Calculated properties

Si$_{2}$GeO$_{6}$ (C222), +2.4% equibiaxial strain in (100) by SevenNet-l3i5 (machine-learned potential) → volume 15.2 Å³ per atom
W$_{6}$Cr$_{7}$ (R$\bar{3}$m), +1.5% equibiaxial strain in (0001) by PET-OMat-S (machine-learned potential) → volume 14.0 Å³ per atom
YTaO4 (Cmc21), at 10 GPa by r2SCAN meta-GGA → volume 12.2 Å³ per atom; vs experiment: YTaO4 (P2/c) at ambient pressure: volume 12.21 Å³/atom (diffraction)
Mg2HgSeTe2 (P3m1) by SevenNet-0 (machine-learned potential) → volume 32.7 Å³ per atom
face-centered cubic Pd by DFT (PBEsol) → volume 14.6 Å³ per atom; vs experiment: volume 14.75 Å³/atom (diffraction)
Zr$_{2}$TiMoN$_{4}$ (I$\bar{4}$m2), +2% equibiaxial strain in (001) by PET-OMAD-S (machine-learned potential) → volume 11.0 Å³ per atom
wurtzite CdTe (P6$_{3}$mc), optimized starting from the Cmc2_1 phase by DFT (PBEsol) → volume 34.2 Å³ per atom; vs experiment: CdTe (F-43m): volume 34.01 Å³/atom (diffraction)
ordered CdSe$_{0.5}$Te$_{0.5}$ (R3m) by DFT (PBEsol) (remark: doubtful) → volume 31.2 Å³ per atom
HfSi$_{2}$O$_{6}$ (C222), -0.8% equibiaxial strain in (100) by WC → volume 16.8 Å³ per atom
Sn3SiGe4 (Cm), +0.5% biaxial strain in the (001) plane by GFN1-xTB (tight binding) → volume 27.0 Å³ per atom
L12 Fe$_{3}$Pt by DFT-LDA (remark: doubtful) → volume 11.6 Å³ per atom; vs experiment: volume 12.97 Å³/atom (diffraction)
In$_{4}$AlGaN$_{3}$P$_{3}$ (P3m1) by PET-OMat-S (machine-learned potential) → volume 19.1 Å³ per atom
YScO3 (Pm-3m) by DFT (PBE) → volume 13.0 Å³ per atom
InGa$_{2}$Sb$_{2}$As (P3m1), +1% equibiaxial strain in (11$\bar{2}$0) by MACE-MPA-0 (machine-learned potential) → volume 30.4 Å³ per atom
TiAuLi$_{2}$ (P4/mmm) by PET-OMat-S (machine-learned potential) → volume 16.0 Å³ per atom
ordered Sn$_{0.5}$Ge$_{0.5}$S (Cm), +1.5% equibiaxial strain in (001) by r2SCAN meta-GGA (remark: doubtful: it relaxed to a cell whose proportions differ from the given one's by over 8%) → volume 23.6 Å³ per atom